Simulation summary

Crystal & Symmetry & System & Functional & Result & experiment \\
\hline
tetragonal AgInTe$_{2}$ & P-4m2, #115 & at 300 K & r2SCAN+rVV10 & lattice contribution to the thermal conductivity parallel to a 1.9 W/(m·K); lattice thermal conductivity along the b axis 1.9 W/(m·K); lattice thermal conductivity κ$_{l}$ in the c direction 1.4 W/(m·K) & AgInTe2 (I-42d): thermal conductivity = 1.57 W/(m K) (polycrystal, 295 K, less the electrons' part, laser flash); AgInTe2 (chalcopyrite, I-42d): thermal conductivity = 1.55 W/(m K) \\
monoclinic Sn$_{5}$O$_{6}$ & P2$_{1}$/c, #14 & at 600 K & r2SCAN+rVV10 & phononic part of the thermal conductivity 2.1 W/(m·K); κ$_{lat}$ without phonon-isotope scattering 2.1 W/(m·K); polycrystalline lattice thermal conductivity (100 nm grain size) 1.7 W/(m·K); phononic thermal diffusivity 0.94 mm²/s; volumetric specific heat at constant volume 2.27 MJ/(m³ K); heat-capacity-weighted anharmonic linewidth (% of frequency) 3.7 & - \\